crystal, space group, case, functional, cell volume per atom [Å³ per atom], measured
Ag3 Co1 Cu2, No. 99, at 3 GPa, PET-OMat-S (machine-learned potential), 14.3, -
N2 Ti1 Zr1, No. 123, -, RPBE, 11.2, -
Mo1 S2 Te2 Ti1, No. 187, -0.75% biaxial strain in the (0001) plane, LDA, 20.5, -
Mg3Zn2O5, C2/m, +1.6% biaxial strain in the (001) plane, rigid-ion Morse (force field), 9.5, -
B2 CoFe, No. 221, at 3 GPa, SevenNet-0 (machine-learned potential), 10.2, CoFe (Pm-3m) at ambient pressure: volume 11.66 Å³/atom (diffraction)
Al3 B1 N4, No. 156, at 2 GPa, LDA, 9.0, -
Li2HfO3 (lithium metahafnate), No. 15, -, PBEsol, 9.8, -
Mn2 S7 Y2, No. 227, spins ferromagnetic, PBEsol, 19.3, -
Ge2 O6 Sb1 V1, No. 38, -, PBE, 17.0, -
Pb1 Sb2 Si1, No. 160, -, r²SCAN+rVV10, 35.4, -
Hf2ZrSiO8, Pmm2, -, PBE, 10.9, -
As2 In6 P1 Sb3, No. 8, -, PBE, 26.7, -
Mo3 S8 W1, No. 25, -, CHGNet 0.3.0+D3(BJ) (machine-learned potential), 17.5, -
Ge1 Sn1, No. 216, -, GFN1-xTB (tight binding), 28.3, -
Co3 Mo1 Nb3 Ru5, No. 25, +2% uniaxial strain along [001], revTPSS, 13.9, -
Nb1 O8 Ti1 V2, No. 65, -, r²SCAN, 10.5, -
vacancy-ordered double perovskite cesium hexachloroplatinate(IV), -, -0.75% biaxial strain in the (001) plane, CHGNet 0.3.0 (machine-learned potential), 31.5, unstrained Cs2PtCl6 (Fm-3m): volume 29.41 Å³/atom (diffraction)
ReSTe, R3m, -, optB88-vdW, 21.8, ReSTe (F-43m): volume 21.19 Å³/atom (diffraction)
CsGeCl3 (cesium trichlorogermanate), No. 160, -, LDA, 27.4, -
GeSc2SeTe3, Imm2, -1.5% uniaxial strain along [001], PBEsol, 26.4, -
In3 La1, No. 221, -, PW91, 27.7, -
AuCu5Sn6, P-3m1, -1.5% uniaxial strain along [0001], AM05, 19.0, -
MgAl, Pm-3m, -, PBE, 19.4, -
In2ClBr, Amm2, -, PBE, 32.3, -
Hf1 N1 Zr1, No. 65, -1.6% biaxial strain in the (100) plane, MACE-MPA-0 (machine-learned potential), 15.6, -
As1 In5 P4, No. 82, -, r²SCAN, 26.3, -
Pb2ZrTiO6 (lead zirconate titanate 50/50), No. 99, -2% biaxial strain in the (001) plane, PET-OMat-S (machine-learned potential), 14.5, -
t-tellurium, -, -1% biaxial strain in the (0001) plane, PBE, 34.5, unstrained Te (P3121): volume 33.99 Å³/atom (diffraction)
AlPS4, P-42c, -, PBE+D3(BJ), 23.4, AlPS4 (P222): volume 23.99 Å³/atom (diffraction)
Na1 Nb1 S2, No. 194, -, r²SCAN, 17.9, volume 17.81 Å³/atom (diffraction)
Ge2 Si2 Ta1 Ti3, No. 47, -, PET-OMAD-S (machine-learned potential), 15.2, -
Ge1 Si1 Ti2, No. 47, +2.4% biaxial strain in the (100) plane, PBEsol, 15.2, -